1. Mn₂PCl in Cm, under biaxial strain of +1.2% in the (001) plane: PBEsol magnetic moment 0.00 μB per atom
2. La₂Rh₂Li in P4/mbm: rSCAN density of states within about 0.2 eV of the Fermi level 0.699 states/eV per atom
3. TaIrS4 in Pmn21, +1.6% biaxial strain in the (001) plane: PBEsol computed smallest direct gap 0.326 eV
4. Co₃Ag₃Sn₂ in R3m: MACE-MPA-0 (machine-learned potential) (remark: without LO-TO splitting) highest zone-center phonon 200 cm⁻¹
5. PbGeSSe in Pm: GLLB-SC electron effective mass 0.38 electron masses
6. HfSeTe, 2D sheet, in-plane ε_xx = ε_yy = +2.4%: PBE mean distance to the nearest neighbour 2.774 Å, height between the outermost atoms 3.605 Å, shortest distance from Hf to its first shell of neighbours 2.707 Å, longest distance from Hf to its first shell of neighbours 2.915 Å
7. MgHgZn₂S₄ in P3m1, under biaxial strain of -2.4% in the (0001) plane: HSE06@PBE computed band gap 1.81 eV
8. Pb₂ZrTaO₆ in P4/mmm: PW91 density of states within about 0.2 eV of the Fermi level 0.330 states/eV per atom
9. In₂Al₂S₅O in C2, +1% [100] uniaxial strain: r2SCAN volume 18.0 Å³ per atom
10. BaSrZr₂O₆ in Imm2, 16 GPa: r2SCAN volume 13.3 Å³ per atom
11. Ca₂TiMnO₆ in P4/mmm: PET-OMat-S (machine-learned potential) (remark: not the ground state) shear modulus (Hill average) 99.25 GPa, Young's modulus (Hill average) 245.8 GPa, elastic constant C11 298.7 GPa, elastic constant C12 81.39 GPa, elastic constant C13 83.36 GPa, elastic constant C33 314.9 GPa
12. Fe2PtPd3Ni2 in Amm2, +2.4% uniaxial strain along [010]: PBEsol longest distance from Pd to its first shell of neighbours 2.790 Å, mean transverse strain -0.881 %
13. B1 VC: PET-MAD-S 1.6 (machine-learned potential) volume 8.9 Å³ per atom; vs measured: volume = 9.14 Å³/atom (diffraction)
14. TiTa₂Co₉ in P4/mmm: LDA density of states within about 0.4 eV of the Fermi level 1.149 states/eV per atom
15. AlB₅N₆ in R3, 2 GPa: PBEsol change in volume -0.590 %
16. cubic perovskite CaHfO3 in Pm-3m, at 3 GPa: HSE06@PBE computed smallest direct gap 5.947 eV